Calculations on MgFeSn2O6 (R3) with SevenNet-l3i5 (machine-learned potential) yield a V/N of 11.9 Å³ per atom.
Calculations on C12H12O4 (C2/m) (under 4.5 GPa pressure) with DFT (LDA) yield a V/N of 6.9 Å³ per atom. Experiment gives C12H12O4 (C2/m) at ambient pressure a volume of 9.20 Å³/atom (293 K, diffraction).